According to PBEsol, strontium metaniobate [#123] has a cell volume per atom of 13.6 Å³ per atom. In experiments on SrNb2O6 (P21/c), the volume is 13.18 Å³/atom (diffraction).

According to WC, Mo4Ta [#69] has a density of electronic states g(E) within roughly 0.2 eV on either side of the Fermi level of 0.519 states/eV per atom.

According to rev-vdW-DF2, Ge2Bi2Te5 [R3m] has a formation enthalpy of -0.15 eV per atom. When Ge2Bi2Te5 (P-3m1) is measured, the formation enthalpy is -210 kJ/mol (powder, 298 K, EMF of concentration cells).

At the LDA level, TaFeAl10 [P312] shows a formation enthalpy of -0.16 eV per atom.

At the LDA level, ordered Mg0.25Cd0.25Zn0.5O [#44] (remark: doubtful: the cells may differ in a second way, such as a distortion that only some of them made, so their differences needn't come from the stated change) shows a conduction-band effective mass of 0.21 m0.

According to PBE, In3PSb2 [#119] has a length of lattice vector a of 4.535 angstrom, a length of lattice vector c of 19.20 angstrom, a density of 5.203 g/cm³, a mean nearest-neighbor separation of 2.748 angstrom, a min. In–1NN distance of 2.659 angstrom and a maximum first-shell bond length around indium of 2.839 angstrom.

At the PBE level, ZrSi2C3 [P3m1] (remark: doubtful) shows a harmonic mean of the directional hole effective masses of 0.905 m0.

According to Tersoff (force field), ordered Si0.5Ge0.5 [#8] has a G_Hill of 55.89 GPa, an E_VRH of 137.9 GPa, a ν_VRH of 0.234, a Vickers hardness (empirical model) of 8.440 GPa, a polycrystalline P-wave velocity of 6.397 km/s and a polycrystalline transverse sound velocity of 3.771 km/s.

According to LDA, Hg6S2Se3Te [#156] (in the unit cell of Cd6S2Se3Te) has a mean nearest-neighbor separation of 2.563 angstrom and an average nearest-neighbor distance at the 4-coordinate Hg site of 2.598 angstrom.

At the PBEsol level, wurtzite GaSb [P63mc] shows a second-order elastic constant C44 of 23.73 GPa.

At the PBEsol level, palladium (remark: doubtful) shows a density of 12.11 g/cm³. Measurements on Pd (Fm-3m) find a density of 12.02 g/cm³ (cubic, 293 K).

According to PBE, AlB2-type yttrium diboride [#191] (uniaxial strain ∥ [1-100]: -1.5%) has a density of electronic states g(E) within roughly 0.2 eV on either side of the Fermi level of 0.324 states/eV per atom and an avg. Fermi velocity vF of 6.089 10⁵ m/s.

According to PBE, strontium aluminum tantalate [#123] has a calculated energy band gap of 1.17 eV.

At the AM05 level, Ca2SeSO2 [#160] (remark: doubtful: the gap is so narrow that the bands may be crossed or inverted) shows a calculated minimum direct band gap of 0.020 eV.

According to PBEsol, ordered K0.25Cs0.75Br0.25I0.25Cl0.5 [#123] (strained +4.5% in shear between [001] and [100]) has a conduction-band effective mass of 0.40 m0.

According to r2SCAN, Al4Cu3Ag3La2 [#38] has a maximum first-shell bond length around silver of 3.261 angstrom.

According to r2SCAN, WPbBa2O6 [#87] has a harmonic mean of the directional hole effective masses of 0.418 m0.

At the MACE-MPA-0 (machine-learned potential) level, ordered W0.5Mo0.5N [#25] shows a cell volume per atom of 9.9 Å³ per atom.

According to r2SCAN, B2NP [#156] has a cell volume per atom of 8.8 Å³ per atom.

At the GFN1-xTB (tight binding) level, 2H-WSSe (strained +1.8% in shear between [0001] and [11-20]) shows an E_strain of 0.270 meV atom⁻¹ and a stress in shear of 0.266 GPa.

According to LDA, ordered Mg0.25Zn0.75O [#38] (uniaxial strain ∥ [001]: +2.25%) has an E_strain of 2.145 meV atom⁻¹ and a uniaxial tensile stress (negative in compression) of 2.578 GPa.

At the LDA level, ordered Ga2Se1.5Te1.5 [#10] shows a density of electronic states g(E) within roughly 0.2 eV on either side of the Fermi level of 0.350 states/eV per atom.

At the WC level, rhombohedral chromium(III) selenide [#148] ((0001) in-plane biaxial strain of +2.4%) shows a total magnetic moment per atom of 1.20 μB/atom.

At the PBE+D3 level, ordered In0.6Al0.4As0.8Sb0.2 [#160] shows a formation enthalpy of -0.25 eV per atom.